CsAu3Se2 (space group No. 164) by HSE06@PBE → calculated VBM–CBM gap 2.83 eV
Ta3W2Cr3N4 (space group No. 99), (001)-plane biaxial strain: +2.4%, cell clamped out of plane by DFT-PBE → calculated VBM–CBM gap 0.00 eV
Zn6SeS2Te3 (space group No. 157), (0001) biaxial strain, ε = -0.8% by DFT-PBEsol → calculated VBM–CBM gap 0.31 eV
Bi4Sb2Se9, atomically thin sheet by hybrid DFT (HSE06) → calculated VBM–CBM gap 1.06 eV
Pb2TiSnO6 (space group No. 25), (001) biaxial strain, ε = +0.5% by revPBE → calculated VBM–CBM gap 1.93 eV
delafossite silver indium oxide (space group No. 166) by HSEsol → calculated VBM–CBM gap 1.41 eV; vs observed: band gap = 1.92 eV (α, delafossite)
SnCSiO6 (space group No. 3) by HSE06@PBE → calculated VBM–CBM gap 4.65 eV
In2Ga2SbBi3 (space group No. 6) by DFT-PBEsol → calculated VBM–CBM gap 0.00 eV
ordered PbSe0.5Te0.5 (space group No. 166) by DFT-PBE → calculated VBM–CBM gap 0.39 eV; vs observed: PbSe0.5Te0.5 (alloy, Fm-3m): band gap = 0.3 eV (300 K, optical gap)
ordered Sn0.5Ge0.4Si0.1 (space group No. 8), under uniaxial strain of +3% in the [010] direction, other dimensions fixed by DFT (LDA) → calculated VBM–CBM gap 0.00 eV
TiSnSe4 (space group No. 119) by PBE0 (remark: doubtful: the step to a band edge, which was taken from another method's bands, may not hold here) → calculated VBM–CBM gap 1.46 eV
ordered Hf0.5Ti0.5O2 (space group No. 119), under 2.5 GPa by DFT (r2SCAN) → calculated VBM–CBM gap 2.70 eV; vs observed: Hf0.5Ti0.5O2 (orthorhombic, Pbcn): optical gap = 3.42 eV (film, annealed, indirect allowed transition, XPS Hf:Ti 0.38:0.62, optical absorption)